DFT results

2H-InAs, -0.8% isotropic strain within the (101̄0) plane by r²SCAN -> mean atomic volume 28.2 A^3/atom; vs experiment: unstrained InAs (F-43m): volume = 27.79 Å³/atom (diffraction)
Gd₃AsO₇ in C222₁, lattice fixed to that of Gd₃NbO₇ by PBEsol -> largest atomic spin magnetic moment 6.780 μ_B
TlCrF₆ in R3̄, -0.75% isotropic strain within the (0001) plane by HSE06 -> net magnetization 0.38 μB per atom
PdNiSi in P4/nmm by PBEsol -> lowest zone-center optical phonon frequency (negative if imaginary) 128.6 1/cm
MnPdGa₂ in P4/mmm by MS2 (remark: not the ground state) -> net magnetization 0.57 μB per atom
S₂As₂O₉ in P2₁/c, under 1.5 GPa pressure by HSE06+D3(BJ) -> calculated minimum direct energy gap 6.133 eV
fluorite-type SiO₂ in Fm3̄m by non-SCC DFTB (tight binding) -> E − E(Pa3̄) 1063 meV/atom
CdZn2Te3 in P3m1 by GW (G0W0 from PBE) -> calculated minimum direct energy gap 1.666 eV
ZrTiO₄ in P4̄2₁m, +2% [001] uniaxial strain by PBEsol -> mean atomic volume 11.6 A^3/atom
ScRhSnAl₄ in P4/mmm, -0.5% isotropic strain within the (100) plane by SOGGA -> mean atomic volume 17.4 A^3/atom
Cd₂Zn₄S₂TeSe₃ in Cm, +2% [001] uniaxial strain by HSE06 -> calculated band-gap energy 1.66 eV
YPb₃ in Pm3̄m by PET-MAD-S 1.6 (machine-learned potential) -> mean atomic volume 28.8 A^3/atom; vs experiment: volume = 28.05 Å³/atom (diffraction)